{"compound": "Ba₃Ta₆Si₄O₂₆", "space_group": "P-62m", "method": "HSE06", "theoretical least direct gap [eV]": 4.64, "theoretical band gap with spin-orbit coupling [eV]": 4.62, "density [g/cm³]": 6.15, "energy above competing phases [meV/atom]": -24}
{"compound": "indium monoantimonide (InSb)", "method": "r²SCANh", "theoretical least direct gap [eV]": 0.47, "density [g/cm³]": 5.64, "energy above competing phases [meV/atom]": -268, "expt.": "band gap = 0.18 eV (cubic, 300 K), density = 5780 kg/m³ (zincblende, 298 K)"}
{"compound": "ZrSnO3", "space_group": "R-3", "method": "HSE06+D3", "theoretical least direct gap [eV]": 3.70, "theoretical band gap with spin-orbit coupling [eV]": 2.80, "density [g/cm³]": 5.16, "energy above competing phases [meV/atom]": 187}
{"compound": "Cd₄BeTe₅", "space_group": "I-4", "method": "HSE06", "theoretical least direct gap [eV]": 1.92, "theoretical band gap with spin-orbit coupling [eV]": 1.62}
{"compound": "Ag2InGaO4", "space_group": "P2/m", "method": "HSE06", "theoretical least direct gap [eV]": 1.77, "theoretical band gap with spin-orbit coupling [eV]": 1.67}
{"compound": "KErW (KErW₂O₈)", "space_group": "C2/c", "method": "HSE06", "remark": "4f levels left out", "theoretical least direct gap [eV]": 5.08, "theoretical band gap with spin-orbit coupling [eV]": 5.02}
{"compound": "K2AgVS4", "space_group": "Fddd", "method": "r2SCAN", "theoretical least direct gap [eV]": 1.63}
{"compound": "Ag₂HgSiO₄", "space_group": "Pmn2₁", "method": "HSE06", "theoretical least direct gap [eV]": 1.42, "theoretical band gap with spin-orbit coupling [eV]": 1.27}
{"compound": "SbS₂", "space_group": "C2/m", "method": "HSE06", "theoretical least direct gap [eV]": 1.84}
{"compound": "thorium brannerite (ThTi₂O₆)", "method": "HSE06", "theoretical least direct gap [eV]": 4.94, "theoretical band gap with spin-orbit coupling [eV]": 4.61}
{"compound": "SrBiS₂F", "space_group": "P4/nmm", "method": "HSE06+D3", "theoretical least direct gap [eV]": 1.16, "theoretical band gap with spin-orbit coupling [eV]": 0.63, "density [g/cm³]": 5.77, "energy above competing phases [meV/atom]": 7, "expt.": "optical gap = 1.07 eV (at an unstated temperature, by optical absorption, on a powder)"}
{"compound": "C₂O₃F₂", "space_group": "P2₁2₁2₁", "method": "HSE06", "theoretical least direct gap [eV]": 7.40}
{"compound": "Y2Ge2O7", "space_group": "P41212", "method": "HSE06", "theoretical least direct gap [eV]": 5.83, "theoretical band gap with spin-orbit coupling [eV]": 5.82}
{"compound": "Sc₃IrO₆", "space_group": "R-3", "method": "r²SCANh", "theoretical least direct gap [eV]": 3.48, "theoretical band gap with spin-orbit coupling [eV]": 3.32, "density [g/cm³]": 6.03, "energy above competing phases [meV/atom]": 51}
{"compound": "PbTeO3", "space_group": "P41", "method": "HSE06", "theoretical least direct gap [eV]": 4.04}
{"compound": "HgZn₂Te₂Se", "space_group": "Cmc2₁", "method": "HSE06", "theoretical least direct gap [eV]": 1.42, "theoretical band gap with spin-orbit coupling [eV]": 1.19}
{"compound": "Pb₃SnTe₄", "space_group": "P4/mmm", "method": "HSE06", "theoretical least direct gap [eV]": 0.67, "theoretical band gap with spin-orbit coupling [eV]": 0.00}
{"compound": "Ag₃AuS₂", "space_group": "R-3m", "method": "r2SCAN", "theoretical least direct gap [eV]": 1.96}
{"compound": "Gd4O4Se3", "space_group": "Amm2", "method": "HSE06", "theoretical least direct gap [eV]": 2.07, "theoretical band gap with spin-orbit coupling [eV]": 2.04, "expt.": "Gd4O4Se3 (C2/m): band gap = 1.46 eV (powder, diffuse reflectance)"}
{"compound": "Ti₃SnO₈", "space_group": "Cmmm", "method": "HSE06", "theoretical least direct gap [eV]": 3.38}
{"compound": "weberite-type La₃TaO₇", "space_group": "Cmcm", "method": "HSE06", "theoretical least direct gap [eV]": 5.21, "density [g/cm³]": 7.16, "energy above competing phases [meV/atom]": -44, "expt.": "band gap = 4.6 eV (orthorhombic weberite)"}
{"compound": "Sr₃Ga₂O₆", "space_group": "R3c", "method": "HSE06", "theoretical least direct gap [eV]": 4.67, "theoretical band gap with spin-orbit coupling [eV]": 4.67}
{"compound": "MnVOF₅·4H₂O", "space_group": "P1", "method": "HSE06+D3", "theoretical least direct gap [eV]": 2.73, "density [g/cm³]": 2.66, "energy above competing phases [meV/atom]": -2}
{"compound": "Bi2Pt2O7", "space_group": "Fd-3m", "method": "HSE06", "theoretical least direct gap [eV]": 2.24, "theoretical band gap with spin-orbit coupling [eV]": 1.83}